When zinc-blende InP (ε = +2.4% along [110], all other strain components zero) is calculated with TPSS, the mean electron mass is 0.04 electron masses. Experimentally, unstrained InP (zincblende, F-43m) has an electron mass of 0.077 m_e (300 K).

When InBAs2 in P-4m2, #115 is calculated with DFT (PBEsol), the bulk modulus is 83 GPa.

We ran DFT (PBEsol) on ordered Sn0.25Si0.75 in Fmm2, #42 (+0.5% (001) biaxial strain) and found that its volume is 24.6 Å³ per atom.

We ran PET-OMat-S (machine-learned potential) on NbMo3 in P4/mmm, #123 and found that its elastic constant C44 is 72.28 GPa, its Poisson's ratio (Hill average) is 0.326, its longitudinal speed of sound in a polycrystal is 6.033 km/s, its transverse speed of sound in a polycrystal is 3.068 km/s and its elastic Debye temperature is 403.4 K.

We ran PET-OMAD-S+D3(BJ) (machine-learned potential) on LuVS4 in I41/amd, #141 and found that its lowest optical phonon at the zone centre (negative if imaginary) is -52.01 cm⁻¹.

When ZrAg2Zn in Fm-3m, #225 is calculated with DFT (LDA), the elastic constant C44 is 57.25 GPa and the Poisson's ratio (Hill average) is 0.408.

When hexagonal K3Sb is calculated with DFT (PBE), the calculated band gap is 0.43 eV. Experiment gives it a band gap of 1.1 eV (hexagonal, n-type photocathode).

When ordered Al0.5In0.5N in Cm, #8 is calculated with DFT (PBE), the energy of mixing from InN and AlN in the P63mc structure is 85.24 meV/atom.

We ran DFT (LDA) on ordered Hf0.5Ti0.5B2 in Pmmm, #47 and found that its volume is 8.9 Å³ per atom.

When AlP2 in P6/mmm is calculated with DFT (r2SCAN), the energy of formation is 0.50 eV per atom.

We ran DFT (PBEsol) on TiTaCu2 in P4/mmm, #123 and found that its lowest optical phonon at the zone centre (negative if imaginary) is 117.2 cm⁻¹.

When Ta2WN3 in P-62m, #189 is calculated with DFT (PBEsol), the volume is 11.1 Å³ per atom.

We ran DFT (r2SCAN) on 3C-SiC (uniaxially strained by -0.8% along [110]) and found that its mean electron mass is 0.29 electron masses. Experimentally, unstrained SiC (zincblende, F-43m) has an electron mass of 0.31 m_e.

When RuAgCu2 in P3m1, #156 is calculated with DFT (PBE), the energy of formation is 0.28 eV per atom.

When C in Fd-3m (at 10 GPa) is calculated with PET-OMAD-S (machine-learned potential), the volume is 5.5 Å³ per atom. Experiment gives C (Fd-3m) at ambient pressure a volume of 5.67 Å³/atom (283 K, diffraction).

We ran DFT (r2SCAN) on layered α-LiAlO2 (+1.6% (11-20) biaxial strain, out-of-plane dimension fixed) and found that its energy relative to the unstrained cell is 4.286 meV/atom and its mean in-plane stress, positive in tension is 5.854 GPa.